Simulation summary

## Ir1 Pt2 Rh3 Ru1 (Cm)
DFT (r2SCAN) results
v_t (polycrystal): 3.121 km s⁻¹
Θ_D (elastic): 427.3 K

## Bi1 Cu1 Mn1 Se3(010) (P21/m), film 7.9 angstroms in thickness
MACE-MPA-0 (machine-learned potential) results
remark: not the ground state
surface energy: 0.1 J/m²

## Br6 Cu1 Ru1 (C2/m)
r²SCAN+D3(BJ) results
remark: doubtful
computed band gap E_g: 0.3 eV

## A15 Mo3Ge, Li at the Mo position, 1-in-24 replacement
optPBE-vdW results
substitution energy E_sub: 0.5 eV

## S2 V1 (Cmce), nanosheet, 3 ML
mBEEF results
remark: doubtful
conduction band minimum below the vacuum level: 6.0 eV

## Cs2ZnP2Se6 (P-1), I substituting for Se (site 1 of 6), 1 in 24
DFT (PBEsol) results
net spin magnetisation per cell: 1 μ_B
highest spin moment of any atom: 0.211 μ_B

## ordered Mg0.25Zn0.25Hg0.5S0.25Te0.75 (Pm)
hybrid DFT (HSE06) results
ΔE_f: -0.6 eV atom⁻¹

## Na1 O2 Tl1(101) (I41/amd), film 4.3 angstroms in thickness
OFR2 results
VBM depth below vacuum: 4.5 eV

## Co2AuTe4 (I41/amd), neutral H interstitial, 28-atom cell, from the pure elements
DFT (r2SCAN) results
E_form: 0.7 eV

## FrLi3S2 (P-3m1)
rSCAN results
ΔE_f: -1.1 eV atom⁻¹

## Ba5 O15 Ta4 (P-3m1), Nb at the Ba position (site 1 of 3), 1-in-5 replacement
DFT-LDA results
computed widest DOS gap near the Fermi level E_F: 1.767 eV
computed HOMO-LUMO gap: 0.396 eV
expt.: undoped Ba5 O15 Ta4 (P-3m1): band gap 4.5 eV (powder, diffuse reflectance)

## β-InSe (P63/mmc), neutral Se vacancy, periodic cell with 32 atoms
rev-vdW-DF2 results
computed widest DOS gap near the Fermi level E_F: 0.342 eV
computed HOMO-LUMO gap: 0.342 eV
expt.: undoped InSe (P63/mmc): band gap 1.34 eV (single crystal, 17 K, optical absorption edge)

## Be1 Cd1 Hg1 S3(11-20) (P3m1), film 3.9 angstroms in thickness
DFT-LDA results
remark: doubtful: it includes the strain energy of another functional's geometry
surface energy: 0.3 J/m²

## Al1 Au1 Ta2(100) (I4/mmm), film 7.8 angstroms in thickness
DFT (r2SCAN) results
D(E) averaged from about 0.2 eV below to about 0.2 eV above E_F: 0.672 states/eV per atom

## Cu5 Ir1 Zr6(010) (Cmmm), film 20.4 angstroms in thickness
r²SCAN+SOC results
E_vac − E_F: 3.7 eV

## Cu2 Rh1 Sc1 (P4/mmm), neutral Rh on the Cu site, periodic cell with 32 atoms
DFT (r2SCAN) results
mean outward NN displacement Δr around the defect: 0.012 Å
largest displacement of a host atom: 0.073 Å

## Mg7NiO8 (P4/mmm), neutral Mg vacancy (site 1 of 4), 32-atom cell
DFT (r2SCAN) results
computed HOMO-LUMO gap: 0.000 eV

## ordered Sc0.25In0.25Al0.5N (Pmm2), Pb at the Al position (site 1 of 2), 1-in-8 replacement
DFT (r2SCAN) results
a-axis lattice constant: 3.091 Å
b: 4.472 Å
c-axis length: 6.206 Å
mean distance between the dopant and its 6 nearest neighbours: 2.314 Å
volume change per atom: 5.249 %

## Ta2AlC MAX phase(11-20), film 4.6 angstroms in thickness
PET-OMat-S (machine-learned potential) results
surface energy: 2.6 J/m²

## Bi1 Cs1 N1 (C2/m), As at the N position, 1-in-8 replacement
DFT (r2SCAN) results
D(E) averaged from about 0.4 eV below to about 0.4 eV above E_F: 0.549 states/eV per atom

## O4 Sn1 Sr2 (Cmce), W at the Sn position, 1-in-4 replacement
DFT (r2SCAN) results
remark: doubtful
highest spin moment of any atom: 1.026 μ_B

## In1 La2 Rh2 (P4/mbm)
r²SCAN+SOC results
volume: 23 Å³ per atom

## Al1 Co6 Ga5 (Cmmm)
DFT (r2SCAN) results
D(E) averaged from about 0.4 eV below to about 0.4 eV above E_F: 0.562 states/eV per atom

## beta-MoGe2 (I4/mmm), Cd at the Ge position, 10% Cd substitution
DFT (r2SCAN) results
a-axis lattice constant: 3.328 Å
c-axis length: 8.372 Å
mean distance between the dopant and its 10 nearest neighbours: 2.797 Å
volume change per atom: 2.747 %